Ti$_2$Al$_3$ (P4/m) by DFT-r2SCAN → lattice parameter a 6.291 Å, unit cell dimension c 4.017 Å
Ba$_2$FeWO$_6$ (Fm$\bar{3}$m) by DFT-r2SCAN → lattice parameter a 8.101 Å [measured: a = 8.135 Å (diffraction)]